1. Al1 In1 O6 Zn3 in R3m, no. 160, +1% equibiaxial strain in (0001), other strain components zero: PBEsol theoretical band gap 1.30 eV
2. Ga7 Te10 in R32, no. 155, +1.2% [1-100] uniaxial strain: MACE-MPA-0 (machine-learned potential) energy relative to the unstrained cell 0.450 meV/atom, uniaxial stress, positive in tension 0.356 GPa
3. Co4 Fe1 in I4/mmm, no. 139, -2% [100] uniaxial strain: LDA net moment 1.71 μB/atom; vs expt.: unstrained Fe0.2Co0.8 (alloy): saturation moment per atom 1.95 μB
4. scheelite-type rubidium pertechnetate: LDA volume 16.5 Å³/atom; vs expt.: volume 18.70 Å³/atom (diffraction)
5. GeTiO4 in Cmmm: PBE volume 10.3 Å³/atom
6. Ta2NbGe6 in C222: rSCAN density of states within about 0.2 eV of the Fermi level 0.359 states/eV per atom
7. Co3 Fe5 in Cmm2, no. 35, external pressure of 12 GPa: PBEsol lattice constant a 2.737 Å, lattice constant b 3.883 Å, lattice constant c 15.50 Å, density 9.191 g/cm³, mean distance to the nearest neighbour 2.370 Å, mean distance from the Co site to its 12 nearest neighbours 2.494 Å
8. LaTi2TaO8 in I-4m2: PBE density 5.614 g/cm³, mean distance to the nearest neighbour 1.896 Å, lattice constant a 7.094 Å, lattice constant c 6.390 Å, mean distance from the Ti site to its 4 nearest neighbours 1.829 Å
9. Al2 Ga2 Ge1 O8 in C2/m, no. 12, with the lattice vectors of Ga2Al2SiO8: r2SCAN static permittivity 8.7
10. WTe2 in Pa-3: r2SCAN+rVV10+SOC transverse speed of sound in a polycrystal 2.285 km/s, elastic Debye temperature 261.4 K; vs expt.: WTe2 (Pmn21): Debye temperature 134 K (from the heat capacity)
11. As1 Na2 Nb1 O6 in R32, no. 155: PBEsol (remark: doubtful) hole mass (harmonic mean over directions) 1.997 m_e
12. fluorite cadmium(II) fluoride in Fm-3m, no. 225: r2SCAN+D3(BJ) hole mass (harmonic mean over directions) 2.827 m_e
13. Co1 Fe1 Mn2 in P4/mmm, no. 123, +2% [001] uniaxial strain: LDA (VWN) net moment 1.71 μB/atom
14. Cu4GaTaO8 in I-4m2: AM05 net moment 0.26 μB/atom
15. S6 Sn2 Ti1, freestanding sheet: PBE energy of formation -0.64 eV/atom
16. Pd1 Si4 Ti1 Zr2 in Pm, no. 6, +4.5% [001] uniaxial strain: MACE-MPA-0 (machine-learned potential) volume 16.4 Å³/atom